Calculations on Cd3MgO4 (space group P-43m, #215) with PBEsol (remark: doubtful: it includes the strain energy of another functional's geometry) yield an E_form of -1.42 eV/atom. With PBEsol, we obtain for A15 PbV3 a cell volume per atom of 15.3 Å³ per atom. In the lab, PbV3 (Pm-3n) shows a volume of 15.04 Å³/atom (diffraction). Calculations on Na2NiCoAs2 (space group P-4m2) (-2.25% biaxial strain in the (110) plane, other dimensions held) with PET-OMat-S (machine-learned potential) yield a ΔE vs. the undeformed cell of 6.040 meV atom⁻¹ and a half-trace of the in-plane stress tensor (compression negative) of -2.572 GPa. Calculations on BiMnS3 (space group C2/m, #12) with rev-vdW-DF2 yield a crystallographic density Dx of 5.525 g/cm^3, a ⟨dNN⟩ of 2.408 Å, a unit cell dimension a of 6.411 Å, a lattice constant b of 10.92 Å, a unit-cell parameter c of 6.577 Å and a conventional unit cell angle β of 109.9 degrees. Calculations on Ga2Li3 (space group R-3m, #166) with PBE yield a cell volume per atom of 15.5 Å³ per atom. In experiments on Ga2Li3 (R-3m), the volume is 15.30 Å³/atom (diffraction). Calculations on a freestanding sheet of GeSb2S4 with PBE+D2 (remark: doubtful: the gap is so narrow that the bands may be crossed or inverted) yield a calculated bandgap energy of 0.10 eV. With HSE06, we obtain for berndtite (tin disulfide) (space group P-3m1, #164) (biaxially strained by -1.2% in the (0001) plane) a calculated Eg^dir of 2.736 eV. Experimentally, unstrained SnS2 (CdI2 type (C6), P-3m1) has a smallest direct gap of 2.88 eV (direct transition, optical absorption). With MACE-MPA-0 (machine-learned potential), we obtain for orthorhombic tridymite (silica) (space group C2221, #20) (ε_[100] = -2.4%, uniaxial) a cell volume per atom of 15.3 Å³ per atom. In experiments on unstrained SiO2 (C2221), the volume is 15.08 Å³/atom (diffraction). With rev-vdW-DF2, we obtain for BiInS2 (space group P3m1, #156) (same cell size and shape as AgBiS2) a ⟨dNN⟩ of 2.684 Å and an average of the 4 shortest interatomic distances from the In site of 2.691 Å. Calculations on orthorhombic platinum silicide (space group Pnma, #62) (uniaxial ε_[100] = +3%, ε⊥ = 0) with PBE yield a calculated bandgap energy of 0.00 eV. In experiments on unstrained PtSi (B31, Pnma), the band gap is 0 eV (a metal, no gap). With LDA, we obtain for GeSi5N8 (space group I-4, #82) (biaxially strained by +1% in the (110) plane) (remark: doubtful) a hole effective mass mh* harmonically averaged over directions of 1.348 m_0. With GFN1-xTB (tight binding), we obtain for rhombohedral tungsten disulfide (ε_[0001] = +1%, uniaxial) a calculated Eg^dir of 2.210 eV. Experimentally, unstrained WS2 (3R, R3m) has a smallest direct gap of 2.06 eV (77 K, A exciton transition energy, exciton binding not added). Calculations on Mn2Ti (space group P63/mmc, #194) (biaxially strained by +2.4% in the (0001) plane) with PBE yield a perpendicular strain ε⊥ along the (0001) normal of -2.261 %. With optB88-vdW, we obtain for SnRuSr2O6 (space group I4/m, #87) (at 5 GPa) a calculated bandgap energy of 0.00 eV. Calculations on Zr2SrBaO6 (space group Pmm2, #25) (ε_[001] = +1.5%, uniaxial) with PBEsol yield a unit cell dimension a of 4.137 Å, a lattice constant b of 8.268 Å, a unit-cell parameter c of 4.236 Å, a crystallographic density Dx of 5.769 g/cm^3, a ⟨dNN⟩ of 2.196 Å and a smallest first-neighbour distance of oxygen of 2.034 Å. Calculations on LuNiC2 (space group Amm2) with PBE yield a cell volume per atom of 11.7 Å³ per atom. With PBE, we obtain for SnSiC2 (space group P-4m2) a lowest ω_opt(Γ) (< 0 if imaginary) of 237.2 1/cm. With PBE, we obtain for NbBiTe4 (space group P21/m, #11) (remark: doubtful: it includes the strain energy of another functional's geometry) an E_form of -0.17 eV/atom. With GFN1-xTB (tight binding), we obtain for PbSi11 (space group P3m1, #156) a C33 of 132.8 GPa, a C44 of 27.50 GPa, a Poisson's ratio (Hill) of 0.302, a longitudinal sound speed in the polycrystalline material of 6.093 km/s, a S-wave velocity of the polycrystalline material of 3.246 km/s and a θD from the mean sound velocity of 377.7 K. Calculations on AlGaIn2As4 (space group Pm, #6) with optB88-vdW yield an E_form of -0.33 eV/atom. With PBEsol, we obtain for CoLa2O4 (space group Cmmm, #65) (remark: not the ground state) a crystallographic density Dx of 7.428 g/cm^3, a ⟨dNN⟩ of 2.122 Å, a unit cell dimension a of 5.313 Å, a lattice constant b of 12.70 Å, a unit-cell parameter c of 5.312 Å and an average of the 4 shortest interatomic distances from the Co site of 1.878 Å. Calculations on NaAgGeS3 (space group P21) with HSE06@PBE yield a calculated Eg^dir of 2.601 eV. With PBEsol, we obtain for Ti2CaGeO6 (space group Fm-3m, #225) (at 9 GPa) a me* of 0.54 m_0. With rSCAN, we obtain for yttrium niobate (YNbO4) (space group Cmmm, #65) a calculated bandgap energy of 2.69 eV. As measured, YNbO4 (C2/c) has a band gap of 4.4 eV (transmittance).